Within optB86b-vdW, Nb2WHfO8 in Cmmm is found to have a V/N of 12 Å3/atom.
SnHfTe4 in No. 12 was studied in r2SCAN+D3(BJ), where its calculated band gap equals 0.0 eV.
Sn5MgSe6 in No. 12 was studied in optPBE-vdW (remark: doubtful: it includes the strain energy of another functional's geometry), where its ΔH_f equals -0.6 eV per atom.
Within r²SCAN, CoNbZrSi2 in No. 119 is found to have a transverse wave speed c_T in a polycrystalline solid of 3.159 km s⁻¹ and a Debye characteristic temperature from elastic data of 419.1 K.
Within SevenNet-l3i5 (machine-learned potential), Mn2WMgB4 in No. 47 (on the lattice of MgCrMn2B4) is found to have an incompressibility of 270 GPa.
CdCa3O4 in No. 166 was studied in SevenNet-0 (machine-learned potential), where its incompressibility equals 110 GPa.
Co3MoW2 in No. 25 (+2.4% biaxial strain in the (010) plane) was studied in PET-OMat-S (machine-learned potential), where its energy relative to the unstrained structure equals 7.861 meV/atom and its ⟨σ_∥⟩ (tension positive) equals 3.705 GPa.
cyclohexasulfur (S) (at 1 GPa) was studied in LDA (remark: doubtful), where its m_e* equals 3.02 m_e.
Within r²SCAN, NbCa2O4 in No. 139 is found to have a V/N of 13 Å3/atom.
Within r²SCAN, Pb2YNbO6 in C2/m is found to have an orientationally averaged effective hole mass (harmonic average) of 0.806 m_e and a median of the optical transition energies of 6.275 eV.
Within MACE-MPA-0 (machine-learned potential), Fe3AlInSi3 in P-1 (+2% biaxial strain in the (001) plane, other dimensions held) is found to have an energy relative to the unstrained structure of 10.37 meV/atom and a ⟨σ_∥⟩ (tension positive) of 6.061 GPa.
Within HSE06+D3, C6H4N2O4 in No. 14 is found to have a V/N of 10 Å3/atom. In experiments on it, the volume is 10.37 Å³/atom (90 K, diffraction).